DFT results

| Crystal | Symmetry | System | Theory | Remark | Result | measured |
|---|---|---|---|---|---|---|
| trigonal ZnCd$_{2}$Se$_{3}$ | #156 | -3% [0001] uniaxial strain | RS-DDH | - | calculated band-gap energy 1.68 eV | unstrained ZnCd2Se3 (alloy, P63mc): band gap 1.99 eV (295 K, photoluminescence) |
| Cs2BaCaZnSe4 | Cm | - | PET-OMAD-S (machine-learned potential) | - | V/N 35.1 Å3/atom | - |
| rhombohedral Cd$_{2}$Cu$_{5}$O$_{7}$ | #160 | - | SCAN+rVV10 | doubtful: it includes the strain energy of another functional's geometry | formation energy -0.71 eV atom⁻¹ | - |
| monoclinic HfTi$_{3}$S$_{3}$Se$_{5}$ | #6 | - | vdW-DF3-opt1 | - | V/N 21.0 Å3/atom | - |
| orthorhombic Mg$_{2}$PdO$_{4}$ | #65 | - | LDA | - | V/N 10.5 Å3/atom | - |
| tetragonal PbGe$_{7}$ | #121 | - | WC | - | density of states within about 0.2 eV of the Fermi energy 0.057 states/eV per atom | - |
| rhombohedral Ca3SiO5 | R3m | - | PET-OMAD-S+D3(BJ) (machine-learned potential) | - | lowest q = 0 optical phonon frequency ν$_{opt}$ (minus sign if imaginary) -47.07 cm^-1 | - |
| tetragonal BaCoNiSb$_{2}$ | #119 | - | LAK | doubtful: it includes the strain energy of another functional's geometry | formation energy -0.38 eV atom⁻¹ | - |